DFT results

Experiment gives LaZn (Pm-3m) a volume of 26.37 Å³/atom (diffraction). Within WC, CsCl-type LaZn in Pm-3m is found to have a cell volume per atom of 25.1 Å³ per atom.
As measured, unstrained BN (F-43m) has a volume of 5.91 Å³/atom (diffraction). Within GGA-PBEsol, zinc blende boron nitride (uniaxial strain ε = +2.4% along [001]) is found to have a cell volume per atom of 6.0 Å³ per atom.
When CdSe (P63mc) at ambient pressure is measured, the volume is 28.05 Å³/atom (diffraction). wurtzite cadmium(II) selenide (at a pressure of 4 GPa) was studied in GGA-PBEsol, where its cell volume per atom equals 26.5 Å³ per atom.
GaAlO₃ in R3m (ε_biax = +0.5% in the (0001) plane) was studied in rev-vdW-DF2, where its cell volume per atom equals 10.3 Å³ per atom.
In the lab, Pt3Sn (Pm-3m) shows a volume of 16.00 Å³/atom (diffraction). L12 Pt₃Sn in Pm-3m was studied in GGA-PBEsol, where its cell volume per atom equals 16.1 Å³ per atom.
In the lab, YSe (Fm-3m) shows a volume of 23.76 Å³/atom (diffraction). B1 yttrium monoselenide was studied in PET-OMat-S (machine-learned potential), where its cell volume per atom equals 24.0 Å³ per atom.
As measured, LiPd2Sn (Fm-3m) has a volume of 15.36 Å³/atom (diffraction). LiPd2Sn in Fm-3m was studied in r2SCAN+rVV10, where its cell volume per atom equals 15.4 Å³ per atom.
Within r²SCAN, H-phase Ti₂AlN (ε_biax = -2.4% in the (0001) plane) is found to have a cell volume per atom of 12.6 Å³ per atom.
When unstrained GaAs (F-43m) is measured, the volume is 22.59 Å³/atom (diffraction). Within r2SCAN+rVV10, zinc-blende GaAs in F-43m (-1.5% biaxial strain in the (111) plane) is found to have a cell volume per atom of 22.0 Å³ per atom.
In experiments on CdTe (F-43m), the volume is 34.01 Å³/atom (diffraction). zinc blende cadmium(II) telluride was studied in PET-MAD-S 1.6 (machine-learned potential), where its cell volume per atom equals 35.2 Å³ per atom.
Within PET-OMAD-S (machine-learned potential), TaGe in P6₃/mmc is found to have a cell volume per atom of 21.3 Å³ per atom.
Within Stillinger-Weber (force field), CdZnTe₂ in P-4m2 is found to have a cell volume per atom of 31.1 Å³ per atom.